BaSrSn2Se4 (space group P2/m) / DFT-HSE06 / electron effective mass: 0.24 electron masses
TaVN (space group P31m) / DFT-PBEsol / elastic constant C33: 479.2 GPa / elastic constant C44: 168.2 GPa / Poisson's ratio (Hill average): 0.272 / longitudinal speed of sound in a polycrystal: 6.554 km/s / transverse speed of sound in a polycrystal: 3.669 km/s / elastic Debye temperature: 535.9 K
Ga2AlInAs3Sb (space group Cm) / AK13 / calculated band gap: 1.1 eV
HfNi2Cu (space group I4/mmm) / DFT-HSE06 (remark: without LO-TO splitting) / highest zone-center phonon: 211 cm⁻¹
Ga2Te3 (space group I41md) / DFT-PBEsol (remark: without LO-TO splitting) / highest zone-center phonon: 253 cm⁻¹
LaLi4Ag2 (space group I4/mmm) / DFT-r2SCAN / density: 4.687 g/cm³ / mean distance to the nearest neighbour: 2.742 Å / lattice constant a: 6.888 Å / lattice constant c: 5.710 Å / mean distance from the Li site to its 9 nearest neighbours: 2.884 Å
beta-BaZn2P2 / DFT-PBEsol / volume: 20 Å³ per atom; vs experiment: volume 21.37 Å³/atom (diffraction)
Na3InI2Cl4 (space group P-1), +2% biaxial strain in the (001) plane / DD-r²SCANH / calculated band gap: 4.7 eV
B2NP (space group Pmn21) / DFT-r2SCAN / electron effective mass: 0.61 electron masses
TeAsI (space group P63mc) / MACE-MPA-0+D3(BJ) (machine-learned potential) / volume: 31 Å³ per atom
Li2NbBiO6 (space group R-3) / SevenNet-0 (machine-learned potential) / elastic constant C44: 67.47 GPa / Poisson's ratio (Hill average): 0.242 / longitudinal speed of sound in a polycrystal: 5.413 km/s / transverse speed of sound in a polycrystal: 3.156 km/s / elastic Debye temperature: 458.5 K
Zr2WN3 (space group P-3m1) / mTASK / density of states within about 0.2 eV of the Fermi level: 0.416 states/eV per atom
SrYPt2Ga2 (space group P-3m1) / MACE-MPA-0 (machine-learned potential) / formation energy: -1.0 eV per atom
Ga7AlAs7Bi (space group R3m) / DFT-PBEsol (remark: metallic, and in good metals electrons carry most of the heat; the lattice part leaves out scattering by electrons, so may be too high) / lowest optical phonon at the zone centre (negative if imaginary): 22.97 cm⁻¹ / mean lattice thermal conductivity at 300 K: 5.756 W/(m K) / lattice thermal conductivity across the c axis at 300 K: 7.696 W/(m K) / mean lattice thermal conductivity at 300 K with a single isotope of each element: 5.831 W/(m K)
AgInSe2 (space group R-3m) / DFT-HSE06 / volume: 23 Å³ per atom; vs experiment: AgInSe2 (I-42d): volume 27.27 Å³/atom (diffraction)
Na2AgI3 (space group Immm) / SevenNet-l3i5+D3(BJ) (machine-learned potential) / volume: 31 Å³ per atom